DFT results

| crystal | symmetry | system | method | V/N [Å3/atom] | measured |
|---|---|---|---|---|---|
| cadmium mercury sulfide (CdHg<sub>2</sub>S<sub>3</sub>) | Imm2 | - | DFT (PBEsol) | 25.1 | - |
| Cu<sub>4</sub>Zr<sub>2</sub>Se<sub>3</sub>S<sub>3</sub> | Cm | - | r2SCAN meta-GGA | 20.2 | - |
| CuInTe2 | I-42d | - | DFT (PBEsol) | 29.6 | volume = 29.33 Å³/atom (diffraction) |
| BaSrCu3O5 | Amm2 | - | MACE-MPA-0 (machine-learned potential) | 14.6 | - |
| Sb<sub>4</sub>AlN<sub>5</sub> | I-4m2 | - | HSE06 hybrid DFT | 16.7 | - |
| Sr-La-Ir compound SrLaIr | Cmcm | - | vdW-DF | 33.4 | - |
| Ti-Rh-Co compound TiRhCo<sub>2</sub> | I4/mmm | 4.5 GPa | DFT (PBEsol) | 11.8 | - |
| ZrRuTe | F-43m | +0.8% uniaxial strain along [111] | revTPSS | 20.5 | - |
| PdO2 | R-3m | - | HSE06+D3 | 11.6 | - |
| barium nitride (BaN<sub>2</sub>) | C2/c | - | PET-MAD-S 1.6 (machine-learned potential) | 18.2 | volume = 18.39 Å³/atom (295 K, diffraction) |
| chalcopyrite-type ZnGeP<sub>2</sub> | - | +0.5% (110) biaxial strain | DFT (PBEsol) | 19.8 | unstrained ZnGeP2 (I-42d): volume = 20.05 Å³/atom (diffraction) |
| Mg-Y-Pd-Ga compound MgYPdGa | F-43m | - | BEEF-vdW | 20.1 | - |
| Mg-Ni compound MgNi | P4/mmm | - | HSE06 hybrid DFT | 13.7 | - |
| sodium silver zirconium selenide (NaAg<sub>3</sub>ZrSe<sub>4</sub>) | P-43m | +2% (111) biaxial strain | DFT (PBEsol) | 27.1 | - |
| tantalum tungsten molybdenum selenide (Ta<sub>2</sub>WMoSe<sub>8</sub>) | P3m1 | - | rVV10 | 22.2 | - |
| PbHg7SSe7 | P3m1 | - | r2SCAN+SOC | 29.9 | - |
| Hf-Pt-Zn compound HfPtZn | Cmcm | - | HSE06 hybrid DFT | 17.2 | - |
| AuCd-type NbPt | - | - | HISS+SOC | 15.9 | - |
| NbVF6 | I4/mmm | +1% uniaxial strain along [110] | HSE06 hybrid DFT | 16.7 | - |
| In3P2As | P63mc | - | DFT (PBEsol) | 26.3 | - |
| In-Al-Pb compound InAlPb<sub>2</sub> | P4/mmm | - | SCAN | 26.6 | - |
| KInMoWO<sub>8</sub> | P3m1 | - | r2SCAN meta-GGA | 17.8 | - |
| Y2SiTe | I41/amd | - | DFT (PBEsol) | 26.2 | - |
| A15 V<sub>3</sub>Sn | Pm-3n | +0.5% (001) biaxial strain | r2SCAN+SOC | 15.1 | unstrained V3Sn (Pm-3n): volume = 15.35 Å³/atom (diffraction) |